{"formula": "YCaPS", "sg": "R3m, no. 160", "xc": "hybrid DFT (HSE06)", "C33 [GPa]": 122.5, "C44 [GPa]": 52.75, "Poisson's ratio (Voigt–Reuss–Hill average)": 0.214, "polycrystalline longitudinal sound velocity [km/s]": 6.294, "polycrystalline transverse sound velocity [km/s]": 3.797, "Debye temperature from elastic wave velocities [K]": 437.8}
{"formula": "titanium gallium carbide Ti2GaC", "sg": "R3m, no. 160", "xc": "DFT-PBEsol", "C33 [GPa]": 284.1, "C44 [GPa]": 100.1, "Poisson's ratio (Voigt–Reuss–Hill average)": 0.200}
{"formula": "Ga2Al2N3P", "sg": "R3m", "xc": "DFT-PBEsol", "C33 [GPa]": 302.1, "C44 [GPa]": 52.54, "Poisson's ratio (Voigt–Reuss–Hill average)": 0.302, "Vickers hardness (empirical model) [GPa]": 9.738, "polycrystalline longitudinal sound velocity [km/s]": 7.261, "polycrystalline transverse sound velocity [km/s]": 3.864}
{"formula": "Ti2CSb", "sg": "P63/mmc, no. 194", "xc": "DFT-PBEsol", "C33 [GPa]": 254.2, "C44 [GPa]": 103.5, "Poisson's ratio (Voigt–Reuss–Hill average)": 0.318, "polycrystalline longitudinal sound velocity [km/s]": 5.995, "polycrystalline transverse sound velocity [km/s]": 3.099, "Debye temperature from elastic wave velocities [K]": 423.2}
{"formula": "intermetallic YNiSn", "sg": "P-62m, no. 189", "xc": "DFT-PBEsol", "C33 [GPa]": 141.1, "C44 [GPa]": 73.33, "Poisson's ratio (Voigt–Reuss–Hill average)": 0.270, "polycrystalline longitudinal sound velocity [km/s]": 4.870, "polycrystalline transverse sound velocity [km/s]": 2.736, "Debye temperature from elastic wave velocities [K]": 338.0}
{"formula": "intermetallic YPdSn", "sg": "P-62m, no. 189", "xc": "hybrid DFT (HSE06)", "C33 [GPa]": 126.6, "C44 [GPa]": 61.45, "Poisson's ratio (Voigt–Reuss–Hill average)": 0.297}
{"formula": "YCoSi", "sg": "P4/nmm", "xc": "DFT-PBEsol", "C33 [GPa]": 111.2, "C44 [GPa]": 61.99, "Poisson's ratio (Voigt–Reuss–Hill average)": 0.267, "polycrystalline longitudinal sound velocity [km/s]": 5.545, "polycrystalline transverse sound velocity [km/s]": 3.126, "Debye temperature from elastic wave velocities [K]": 403.9}
{"formula": "LaNi4Zn2", "sg": "I4/mmm", "xc": "DFT-PBEsol", "C33 [GPa]": 193.7, "C44 [GPa]": 46.04, "Poisson's ratio (Voigt–Reuss–Hill average)": 0.345, "polycrystalline longitudinal sound velocity [km/s]": 4.702, "polycrystalline transverse sound velocity [km/s]": 2.287, "Debye temperature from elastic wave velocities [K]": 318.5}
{"formula": "hafnium telluride HfTe4", "sg": "P4/mcc, no. 124", "xc": "DFT-PBEsol", "C33 [GPa]": 55.29, "C44 [GPa]": 17.46, "Poisson's ratio (Voigt–Reuss–Hill average)": 0.176, "polycrystalline longitudinal sound velocity [km/s]": 2.860, "polycrystalline transverse sound velocity [km/s]": 1.793, "Debye temperature from elastic wave velocities [K]": 189.1}
{"formula": "hafnium vanadium carbide HfV3C4", "sg": "R-3m, no. 166", "xc": "DFT-PBEsol", "C33 [GPa]": 534.6, "C44 [GPa]": 234.5, "Poisson's ratio (Voigt–Reuss–Hill average)": 0.221, "polycrystalline longitudinal sound velocity [km/s]": 8.368, "polycrystalline transverse sound velocity [km/s]": 5.011, "Debye temperature from elastic wave velocities [K]": 777.6}
{"formula": "LaYSc6", "sg": "P-6m2", "xc": "hybrid DFT (HSE06)", "C33 [GPa]": 92.52, "C44 [GPa]": 20.73, "Poisson's ratio (Voigt–Reuss–Hill average)": 0.301}
{"formula": "In3BN4", "sg": "P63mc, no. 186", "xc": "DFT-PBEsol", "C33 [GPa]": 343.2, "C44 [GPa]": 72.21, "Poisson's ratio (Voigt–Reuss–Hill average)": 0.302}
{"formula": "lanthanum titanium nitride La3Ti2N6", "sg": "I4/mmm, no. 139", "xc": "DFT-PBEsol", "C33 [GPa]": 279.9, "C44 [GPa]": 74.98, "Poisson's ratio (Voigt–Reuss–Hill average)": 0.300, "polycrystalline longitudinal sound velocity [km/s]": 6.508, "polycrystalline transverse sound velocity [km/s]": 3.479, "Debye temperature from elastic wave velocities [K]": 478.1}
{"formula": "silver mercury aluminum telluride AgHg2AlTe4", "sg": "I-42m, no. 121", "xc": "DFT-PBEsol", "C33 [GPa]": 56.49, "C44 [GPa]": 21.92, "Poisson's ratio (Voigt–Reuss–Hill average)": 0.347}
{"formula": "intermetallic Sr8Ag", "sg": "I4/mmm, no. 139", "xc": "DFT-PBEsol", "C33 [GPa]": 23.25, "C44 [GPa]": 13.49, "Poisson's ratio (Voigt–Reuss–Hill average)": 0.249}
{"formula": "titanium vanadium carbide TiVC2", "sg": "P63/mmc, no. 194", "xc": "DFT-PBEsol", "C33 [GPa]": 461.5, "C44 [GPa]": 111.3, "Poisson's ratio (Voigt–Reuss–Hill average)": 0.293, "polycrystalline longitudinal sound velocity [km/s]": 9.378, "polycrystalline transverse sound velocity [km/s]": 5.072, "Debye temperature from elastic wave velocities [K]": 802.3}
{"formula": "cesium thallium oxide CsTlO2", "sg": "R-3m, no. 166", "xc": "DFT-PBEsol", "C33 [GPa]": 135.4, "C44 [GPa]": 24.53, "Poisson's ratio (Voigt–Reuss–Hill average)": 0.352, "polycrystalline longitudinal sound velocity [km/s]": 3.651, "polycrystalline transverse sound velocity [km/s]": 1.745, "Debye temperature from elastic wave velocities [K]": 222.9}
{"formula": "Sn2SiGe3", "sg": "I-4m2, no. 119", "xc": "DFT-PBEsol", "C33 [GPa]": 94.59, "C44 [GPa]": 44.99, "Poisson's ratio (Voigt–Reuss–Hill average)": 0.248, "Vickers hardness (empirical model) [GPa]": 5.457, "polycrystalline longitudinal sound velocity [km/s]": 4.571, "polycrystalline transverse sound velocity [km/s]": 2.647}
{"formula": "intermetallic Ti2V3Fe", "sg": "R-3m, no. 166", "xc": "hybrid DFT (HSE06)", "C33 [GPa]": 333.4, "C44 [GPa]": 89.74, "Poisson's ratio (Voigt–Reuss–Hill average)": 0.318}
{"formula": "intermetallic Y3FeAl3Sn2", "sg": "P-62m, no. 189", "xc": "DFT-PBEsol", "C33 [GPa]": 161.2, "C44 [GPa]": 82.42, "Poisson's ratio (Voigt–Reuss–Hill average)": 0.222, "polycrystalline longitudinal sound velocity [km/s]": 5.302, "polycrystalline transverse sound velocity [km/s]": 3.171, "Debye temperature from elastic wave velocities [K]": 379.3}
{"formula": "Ag2TeI6", "sg": "R-3", "xc": "rVV10", "C33 [GPa]": 27.74, "C44 [GPa]": 7.74, "Poisson's ratio (Voigt–Reuss–Hill average)": 0.332}
{"formula": "intermetallic Sc3RhPt3", "sg": "R-3, no. 148", "xc": "DFT-PBEsol", "C33 [GPa]": 261.0, "C44 [GPa]": 19.25, "Poisson's ratio (Voigt–Reuss–Hill average)": 0.413}
{"formula": "yttrium scandium indium carbide YSc2InC", "sg": "P4/mmm, no. 123", "xc": "HSEsol", "C33 [GPa]": 233.0, "C44 [GPa]": 77.59, "Poisson's ratio (Voigt–Reuss–Hill average)": 0.168, "polycrystalline longitudinal sound velocity [km/s]": 6.548, "polycrystalline transverse sound velocity [km/s]": 4.136, "Debye temperature from elastic wave velocities [K]": 500.0}
{"formula": "Mg3RhPt2", "sg": "P-3m1", "xc": "DFT-PBEsol", "C33 [GPa]": 253.5, "C44 [GPa]": 58.06, "Poisson's ratio (Voigt–Reuss–Hill average)": 0.290, "polycrystalline longitudinal sound velocity [km/s]": 4.604, "polycrystalline transverse sound velocity [km/s]": 2.504, "Debye temperature from elastic wave velocities [K]": 337.4}
{"formula": "Ti3Zn2Ga", "sg": "P4/mmm", "xc": "DFT-PBEsol", "C33 [GPa]": 173.5, "C44 [GPa]": 111.1, "Poisson's ratio (Voigt–Reuss–Hill average)": 0.306}
{"formula": "Sc4Pd2Ag", "sg": "R-3m", "xc": "DFT-PBEsol", "C33 [GPa]": 127.5, "C44 [GPa]": 35.51, "Poisson's ratio (Voigt–Reuss–Hill average)": 0.380, "polycrystalline longitudinal sound velocity [km/s]": 4.530, "polycrystalline transverse sound velocity [km/s]": 1.994, "Debye temperature from elastic wave velocities [K]": 248.2}
{"formula": "lutetium copper cobalt phosphide LuCuCoP2", "sg": "I-4m2, no. 119", "xc": "DFT-PBEsol", "C33 [GPa]": 262.2, "C44 [GPa]": 95.69, "Poisson's ratio (Voigt–Reuss–Hill average)": 0.286, "polycrystalline longitudinal sound velocity [km/s]": 5.508, "polycrystalline transverse sound velocity [km/s]": 3.017, "Debye temperature from elastic wave velocities [K]": 420.6}
{"formula": "lanthanum molybdenum nitride LaMoN2", "sg": "P4/mmm, no. 123", "xc": "DFT (r2SCAN)", "C33 [GPa]": 213.3, "C44 [GPa]": 88.02, "Poisson's ratio (Voigt–Reuss–Hill average)": 0.242, "polycrystalline longitudinal sound velocity [km/s]": 6.798, "polycrystalline transverse sound velocity [km/s]": 3.967, "Debye temperature from elastic wave velocities [K]": 538.5}
{"formula": "copper indium selenide CuInSe2", "sg": "I-42m, no. 121", "xc": "DFT (r2SCAN)", "C33 [GPa]": 32.69, "C44 [GPa]": 7.65, "Poisson's ratio (Voigt–Reuss–Hill average)": 0.302, "measured": "CuInSe2 (I-42d): Poisson's ratio = 0.35 (polycrystal, 295 K, from pulse-echo speeds of sound)"}
{"formula": "intermetallic Ca4La", "sg": "R-3m, no. 166", "xc": "DFT-PBEsol", "C33 [GPa]": 35.38, "C44 [GPa]": 9.48, "Poisson's ratio (Voigt–Reuss–Hill average)": 0.294, "polycrystalline longitudinal sound velocity [km/s]": 3.561, "polycrystalline transverse sound velocity [km/s]": 1.922, "Debye temperature from elastic wave velocities [K]": 188.6}
{"formula": "intermetallic Ba2Sr2Cu", "sg": "P4/mmm, no. 123", "xc": "DFT-PBEsol", "C33 [GPa]": 28.27, "C44 [GPa]": 8.72, "Poisson's ratio (Voigt–Reuss–Hill average)": 0.272}
{"formula": "intermetallic Hf3ZrRh2", "sg": "P4/mmm, no. 123", "xc": "DFT-PBEsol", "C33 [GPa]": 192.9, "C44 [GPa]": 66.36, "Poisson's ratio (Voigt–Reuss–Hill average)": 0.335, "polycrystalline longitudinal sound velocity [km/s]": 4.228, "polycrystalline transverse sound velocity [km/s]": 2.108, "Debye temperature from elastic wave velocities [K]": 266.7}